DFT results

* Cu₂PbO₂ (space group C2/c), under +2.25% shear between [100] and [010]: PET-MAD-S 1.6 (machine-learned potential) ΔE vs. the undeformed cell 0.396 meV/atom, shear stress component 0.396 GPa
* Pd₃Ag₃Sn₂ (space group Pm): PET-OMat-S (machine-learned potential) (remark: without LO-TO splitting) highest-frequency Γ mode without LO–TO splitting 189 1/cm
* Si2GeSn (space group Pmm2), +1.5% shear strain between [100] and [001]: GFN1-xTB (tight binding) wavenumber of the lowest-lying optical phonon at the Brillouin zone centre (negative if imaginary) 57.29 1/cm
* SnPtSe₄, two-dimensional (2D) nanosheet, under an in-plane biaxial strain of +1.5%: optB88-vdW electron affinity (EA) 4.88 eV
* Pt₂Cu₃ (space group I4/mmm): SevenNet-0 (machine-learned potential) (remark: doubtful: it relaxed to a cell whose proportions differ from the given one's by over 8%) wavenumber of the lowest-lying optical phonon at the Brillouin zone centre (negative if imaginary) 51.93 1/cm
* YLuAl₂O₆ (space group P3̄m1), +1.6% (101̄0) biaxial strain, out-of-plane dimension fixed: HSE06@PBE calculated direct band gap 5.369 eV
* LaYH6O6 (space group P-6), -1.2% biaxial strain in the (0001) plane: r2SCAN harmonic mean of the directional hole effective masses 1.065 m0, ΔE vs. the undeformed cell 1.206 meV/atom, mean in-plane stress σ_∥ (positive = tensile) -1.408 GPa
* ThCr2Si2-type BaNi₂As₂: PBE V/N 20.5 Å³ per atom
* Mg2GeO4 (space group P-3m1), +1.6% uniaxial strain along [11-20], other dimensions held: PBE calculated band gap 3.29 eV; vs experimental value: Mg2GeO4 (spinel, Fd-3m): optical gap 5.1 eV (film, spectroscopic ellipsometry)
* SrTi₂SnO₆ (space group Fm3̄m): PBEsol wavenumber of the lowest-lying optical phonon at the Brillouin zone centre (negative if imaginary) -153.0 1/cm
* inverse perovskite lithium barium fluoride: PBEsol (remark: without LO-TO splitting) highest-frequency Γ mode without LO–TO splitting 397 1/cm
* HgZnCl₄, two-dimensional (2D) nanosheet: PBE+D3(BJ) E_vac − E_VBM 7.55 eV
* Pb₃Ge₅ (space group P3m1): PET-OMat-S (machine-learned potential) Voigt–Reuss–Hill shear modulus 18.68 GPa, Hill-averaged Young's modulus 48.49 GPa, second-order elastic constant C11 66.36 GPa, second-order elastic constant C12 29.36 GPa, second-order elastic constant C13 22.67 GPa, second-order elastic constant C33 78.09 GPa
* Sn₂HfRuO₆ (space group P4/mmm), under 16 GPa: HSE06 total magnetic moment per atom 0.20 μB per atom
* chalcopyrite MgSiN2 (space group I-42d), -1.6% uniaxial strain along [001]: vdW-DF-cx calculated band gap 3.46 eV; vs experimental value: unstrained MgSiN2 (wurtzite-type superstructure, orthorhombic, Pna21): band gap 5.6 eV (powder, X-ray absorption and emission spectroscopy)
* RbNaH2O2 (space group Pm): mBJ effective mass of electrons 0.66 m0